Simulation summary

## HfSi2O6 (C2)
LDA results
mean atomic volume: 13.3 Å³ per atom

## GaMg14Ba (#38)
LDA results
lattice constant a: 10.17 angstrom
unit cell dimension b: 6.299 angstrom
length of lattice vector c: 11.59 angstrom
calculated density: 2.449 g/cm3
mean nearest-neighbour distance: 3.022 angstrom
d_min(Mg–first shell): 2.818 angstrom

## SnO2 (#20)
HSEsol results
computed min. direct gap: 3.857 eV
observed: SnO2 (rutile, P42/mnm): band gap 3.5 eV

## Pb2NiWO6 (Fm-3m), -2% uniaxial strain along [001]
GGA-PBEsol results
directional harmonic mean hole mass ⟨1/mh*⟩⁻¹: 0.701 m_0
maximum local spin moment: 1.584 μ_B
E_strained − E_unstrained: 2.763 meV atom⁻¹
axial stress under uniaxial loading (tensile positive): -3.545 GPa

## ZnSrOTe (#63)
MACE-MPA-0 (machine-learned potential) results
mean atomic volume: 26.7 Å³ per atom

## Ni6FeMn (#123), uniaxial strain ∥ [001]: +2%
LDA results
mean ε_trans: -0.687 %

## C40 NbSi2 (P6422)
GGA-PBEsol results
density of electronic states g(E) within roughly 0.2 eV on either side of the Fermi level: 0.391 states/eV per atom

## wurtzite CdSe (P63mc), +1.5% uniaxial strain along [0001]
LAK results
mean atomic volume: 30.7 Å³ per atom
observed: unstrained CdSe (P63mc): volume 28.05 Å³/atom (diffraction)